We ran DFT-HSE06 on Cs16Lu5Al11O32 [P1] and found that its theoretical least direct gap is 5.22 eV, its density is 5.20 g/cm³ and its energy above competing phases is 8 meV/atom.

When MnFeF6 [P-1] is calculated with DFT-r2SCAN, the density is 3.79 g/cm³, the energy above competing phases is 23 meV/atom and the cohesive energy is 4.35 eV/atom.

When MnNiP [Pnma] is calculated with DFT-r2SCAN, the net moment is 0.0 μB/atom.

We ran r2SCAN+rVV10 on NaClO4·H2O [C2/c] and found that its volume is 12 Å³/atom. Experiment gives NaClO4·H2O (C2/c) a volume of 12.36 Å³/atom (diffraction).

When Rb2PdH2 [I4/mmm] is calculated with DFT-HSE06, the theoretical least direct gap is 2.01 eV, the density is 3.81 g/cm³ and the energy above competing phases is -5 meV/atom.

When Fr2MgSnTe4 [Fddd] is calculated with r2SCAN+rVV10, the density is 5.14 g/cm³ and the energy above competing phases is 26 meV/atom.

We ran DFT-PBE on TlBS2 [Cc] and found that its volume is 23 Å³/atom. Measurements on TlBS2 (R-3m) find a volume of 20.49 Å³/atom (diffraction).

We ran DFT-r2SCAN on La2CuTiO6 [P21/c] and found that its largest atomic moment is 0.54 μB, its magnetisation is 0.00 T and its lead of parallel spins over the best other order is -109.9 meV per magnetic atom.

We ran DFT-r2SCAN on Rb2LiAlF6 [Fm-3m] and found that its net moment is 0.0 μB/atom.

When Co2Ni3Zn5 [Cmmm] is calculated with DFT-r2SCAN, the volume is 12 Å³/atom.

When CuCr4VS8 [P3m1] is calculated with DFT-r2SCAN, the energy of formation is -1.0 eV/atom.

When LaRh2B2 [Fddd] is calculated with DFT-r2SCAN, the net moment is 0.0 μB/atom.